Simulation summary

CrSi2-type HfSn2 (0001), HfSn2-terminated, with HfSn2 beneath by DFT-r2SCAN => WF 4.01 eV
monoclinic As1 P1 (space group C2/m, monoclinic), As monovacancy (VAs), under the most favorable growth conditions for the defect by r2SCAN+rVV10 with HSE06 band edges => defect formation energy ΔH_D,q (q = 0, E_F = E_V) 1.32 eV, defect formation energy ΔH_D,q (q = -1, E_F = E_V) 1.39 eV, defect formation energy ΔH_D,q (q = -2, E_F = E_V) 2.25 eV
monoclinic strontium platinum germanide Sr2PtGe (001) (space group P2_1/m, monoclinic), Sr-terminated, with Ge beneath by DFT-r2SCAN => half the trace of the surface stress tensor (tensile positive) 1.7 N/m
BiScO3 (space group C2/m), (001) surface, ending in O over Bi, from the bulk band edges by DFT-r2SCAN => electron affinity (EA) 2.71 eV
rhombohedral Bi2 Ge3 Te6 (space group R3m, rhombohedral) by r2SCAN+rVV10 => average volume per atom 30.5 A^3/atom [experiment: volume 28.37 Å³/atom (diffraction)]
bixbyite In2O3 (space group Ia-3), Mg on In's site next to interstitial F by PBE0 (remark: Mg_In–F_i can rearrange into a lower defect; F_i can rearrange into a lower defect) => binding energy of the complex ((Mg_In–F_i)^{-} formed from Mg_In^{-} + F_i^{0}, positive means attraction) 0.40 eV, binding energy of the complex ((Mg_In–F_i)^{2-} formed from Mg_In^{-} + F_i^{-}, positive means attraction) -0.30 eV
AuTa2Se6 (space group C2/m) by r2SCAN+rVV10 => layer exfoliation energy 22.1 meV/Å², per-atom exfoliation energy 81 meV/atom, monolayer DOS at E_F 0.29 per eV per atom, monolayer work function 4.93 eV, out-of-plane distance between a layer's outermost nuclei 3.93 angstrom
orthorhombic Nb2 P1 S10 (space group P2_12_12, orthorhombic), neutral S monovacancy (VS), Wyckoff position 4c at (0.2, 0.39, 0.42), S-rich limit by r2SCAN+rVV10 => defect formation energy (no ionic relaxation) 1.44 eV, total moment difference (final − initial) 0.0 Bohr magnetons
monoclinic cadmium manganese oxide Cd2Mn3O8 (001) (space group C2/m, monoclinic), Cd-terminated, with 2 O beneath, from the bulk band edges by DFT-HSE06 => electron affinity (EA) 3.66 eV
Rb3Cr(OH)6 (space group R-3c), (10-14) surface, ending in H over Rb0.5OH2 (out of RbO2H2), Rb0.5O (out of RbO2H2), O and RbCr by r2SCAN+U => height of occupied surface states above the valence-band maximum (VBM) 0.27 eV, bulk CBM minus lowest unoccupied surface-state energy 0.38 eV, half the trace of the surface stress tensor (tensile positive) 0.0 N/m
cadmium telluride CdTe, P at the Te position next to As at the Te position (PTe–AsTe) by DFT-HSE06 (remark: a lower state of As_Te–P_Te(+1) may be missing) => μ_spin(q = +1) 1 Bohr magnetons
tetragonal Cu2 Fe2 O5 S2 Sr3 (001) (space group I4/mmm, tetragonal), terminated by half a plane of Cu, with S beneath by DFT-r2SCAN => half the trace of the surface stress tensor (tensile positive) -1.0 N/m
monoclinic Bi2 O6 S1 (space group C2/c, monoclinic), O self-interstitial (O_i) by r2SCAN with HSE06 band edges => number of unpaired electrons in the +2 charge state 2, number of unpaired electrons in the +1 charge state 1, number of unpaired electrons in the 0 charge state 0.00, number of unpaired electrons in the -2 charge state 0.00
orthorhombic strontium copper scandium sulfide SrCuScS3 (space group Cmcm, orthorhombic), Cu on the Sr site (CuSr), under the most favorable growth conditions for the defect by r2SCAN with HSE06 band edges => defect formation energy ΔH_D,q (q = 0, E_F = E_V) 1.11 eV, defect formation energy ΔH_D,q (q = -1, E_F = E_V) 1.14 eV
monoclinic ordered Hf0.5Zr0.5O2 (space group Pc, monoclinic), La at the Zr position next to La at the Hf position (LaZr–LaHf), atomically ordered alloy by DFT-r2SCAN (remark: the host may rearrange around La_Hf–La_Zr(+1)) => (+/0) thermodynamic transition level above the valence band edge 0.02 eV
monoclinic calcium silver oxide Ca5AgO6 (131) (space group C2/m, monoclinic), Ca5AgO6-terminated, with Ca5AgO6 beneath by DFT-r2SCAN => bulk CBM minus lowest unoccupied surface-state energy 0.21 eV, half the trace of the surface stress tensor (tensile positive) 3.0 N/m